Computed values

When Co2TiAl (Fm-3m) is measured, the formation enthalpy is -220 kJ/mol (powder, 298 K, high-temperature direct synthesis calorimetry). We ran DFT (r2SCAN) on Heusler Co$_{2}$TiAl and found that its formation energy from the elements is -0.60 eV atom⁻¹.
Experiment gives Cs3Sb2I9 (P-3m1) a = 8.42, c = 10.386 Å. We ran BLYP on Cs3Sb2I9 [P-3m1] and found that its lattice parameter along the a axis is 9.013 Å and its length of lattice vector c is 11.305 Å.
When rubidium cobalt trifluoride [No. 221] is calculated with vdW-DF2, the calculated energy band gap is 0.96 eV.
As measured, Ag7PbP3S12 (monoclinic) has a band gap of 2.09 eV. When Ag$_{7}$PbP$_{3}$S$_{12}$ [No. 14] (on the r2SCAN structure) is calculated with CAM-B3LYP, the calculated energy band gap is 5.42 eV.
Experiment gives MgTiO3 (R-3) a = 5.054, c = 13.898 Å (geikielite, ilmenite type, 299 K, X-ray diffraction). We ran hybrid DFT (HSE06) on geikielite (magnesium metatitanate) [No. 148] and found that its lattice parameter along the a axis is 5.041 Å and its length of lattice vector c is 13.876 Å.
As measured, NbAu2 (P6/mmm) has a volume of 16.69 Å³/atom (diffraction). When NbAu$_{2}$ [No. 191] is calculated with revTPSS, the volume is 16.9 Å³/atom.
We ran optB88-vdW on InNbO4 [P2/c] and found that its elastic tensor component C$_{33}$ is 271 GPa, its elastic tensor component C$_{44}$ is 67.0 GPa and its elastic tensor component C$_{66}$ is 56.0 GPa.
Experiment gives AgCl (Fm-3m) a shear modulus of 8.1 GPa (rock salt, 300 K, Hill average of single-crystal constants, ultrasonic pulse), a Young's modulus of 20 GPa, a Poisson's ratio of 0.41 (cerargyrite), a C11 of 60.1 GPa (NaCl type, single crystal, 298 K) and a C12 of 36.1 GPa (single crystal). When chlorargyrite (silver(I) chloride) is calculated with SCAN, the shear modulus (isotropic average) is 8.58 GPa, the polycrystalline Young's modulus E is 24.4 GPa, the isotropic Poisson's ratio is 0.424, the elastic tensor component C$_{11}$ is 74.1 GPa, the elastic tensor component C$_{12}$ is 42.8 GPa and the elastic tensor component C$_{13}$ is 42.8 GPa.
Measurements on Tl2Hg3S4 (C2/c) find a volume of 25.07 Å³/atom (293 K, diffraction). We ran revPBE+D3 on Tl2Hg3S4 [C2/c] and found that its volume is 25.2 Å³/atom.
Experimentally, SiP2O7 (Pa-3) has a highest zone-centre phonon of 1234 cm⁻¹ (cubic, polycrystal, Ag mode, Raman spectroscopy). We ran PET-MAD, harmonic, on a structure that the potential relaxed and DFT didn't on silicon diphosphate [No. 205] (remark: without LO-TO splitting) and found that its highest phonon wavenumber at q = 0 (without LO–TO splitting) is 1315 cm^-1.
Measurements on PbCO3 (Pnma) find a band gap of 4.4 eV. We ran PBE0 on aragonite-type lead(II) carbonate and found that its calculated minimum vertical gap between the valence and conduction bands is 5.62 eV.
When LaV$_{2}$Al$_{20}$ [No. 227] is calculated with AM05, the formation energy from the elements is -0.21 eV atom⁻¹.
We ran CAM-B3LYP on pyrite-type zinc disulfide (on the r2SCAN structure) and found that its calculated minimum vertical gap between the valence and conduction bands is 5.85 eV.
In experiments on CuI (F-43m), the band gap is 2.95 eV (sphalerite, 298 K, direct). We ran hybrid DFT (HSE06) on γ-CuI [F-43m] (on the r2SCAN+rVV10 structure) and found that its calculated energy band gap is 2.72 eV.
Measurements on PtAs2 (Pa-3) find a = 5.95 Å (C2 (pyrite type), diffraction). When pyrite-type platinum diarsenide is calculated with DFT-PBE, the lattice parameter along the a axis is 6.062 Å.
When Ba2CuTeO6 [C2/m] is calculated with MS2, the formation energy from the elements is -1.93 eV atom⁻¹.